Calculated properties

HfSn2TiS8 [C2/m], +1.2% biaxial strain in the (001) plane by HSE06 -> unit cell dimension a 12.59 Å, b 7.411 Å, unit-cell parameter c 7.120 Å, density 4.333 g/cm³, mean distance to the closest neighbouring atom 2.493 Å, smallest first-neighbour distance of titanium 2.439 Å
IrSbS [P21/c] by TM -> conduction-band effective mass 0.74 m_e
orthorhombic Nb4Mo3Ru [Pmmm] by PET-OMat-S (machine-learned potential) -> G_VRH 79.61 GPa, Hill-averaged Young's modulus 212.8 GPa, isotropic Poisson ratio (VRH) 0.337, speed of sound (longitudinal, polycrystalline) 5.853 km/s, polycrystalline shear wave velocity 2.904 km/s, Debye temperature from elastic wave velocities 379.4 K
Co4Pd3Ni3 [P3m1] by PBEsol -> total magnetic moment per atom 1.0 Bohr magnetons per atom
tetragonal Co8Ag [I4/mmm] by r2SCAN (remark: doubtful: it includes the strain energy of another functional's geometry) -> enthalpy of formation 0.1 eV per atom
HfRh4In2Si [P4/mmm], -2% biaxial strain in the (001) plane by r2SCAN -> unit cell dimension a 4.192 Å, unit-cell parameter c 7.014 Å, density 11.42 g/cm³, mean distance to the closest neighbouring atom 2.690 Å, smallest first-neighbour distance of hafnium 2.823 Å, distance from hafnium to the furthest atom in its first coordination sphere 2.964 Å
MnLi4Au [Cmmm] by HSE03 (remark: not the ground state) -> calculated Eg 0.0 eV
Ni3Pt2Ga [Cmmm], on the lattice of Ni3Cu2Ga by HLE17 -> D(E) averaged from about 0.2 eV below to about 0.2 eV above EF 0.792 states/eV per atom
Ba4YSbO8 [Cmmm] by WC -> calculated Eg 3.1 eV
orthorhombic LiYCr2O6 [Pmn21] by PBE+U -> enthalpy of formation -2.5 eV per atom
trigonal MgCd2HgS4 [P3m1], lattice parameters set to MgCd2HgSe4 values by HSE06 -> calculated direct gap Eg,dir 1.512 eV, G_VRH 20.31 GPa, Hill-averaged Young's modulus 50.09 GPa, elastic tensor component C11 60.39 GPa, elastic tensor component C12 20.00 GPa, elastic tensor component C13 14.05 GPa
orthorhombic Hf2ZrTi3Sn3 [Amm2] by r2SCAN -> mean atomic volume 21 A^3/atom
CdSnMg2Te4 [I-4] by AM05 (remark: doubtful) -> conduction-band effective mass 0.33 m_e
monoclinic C6H3F3 [C2/c], at 4.5 GPa by HSE06+D3(BJ) (remark: without LO-TO splitting) -> ω_max(Γ) 3320 cm-1
MoP [P63/mmc], -2% biaxial strain in the (0001) plane by r2SCAN -> mean atomic volume 14 A^3/atom; vs experiment: unstrained MoP (P-6m2): volume = 14.35 Å³/atom (diffraction)
trigonal Al3B3Sb4As2 [P3m1], biaxially strained by -0.8% in the (0001) plane by PET-OMAD-S (machine-learned potential) -> mean atomic volume 21 A^3/atom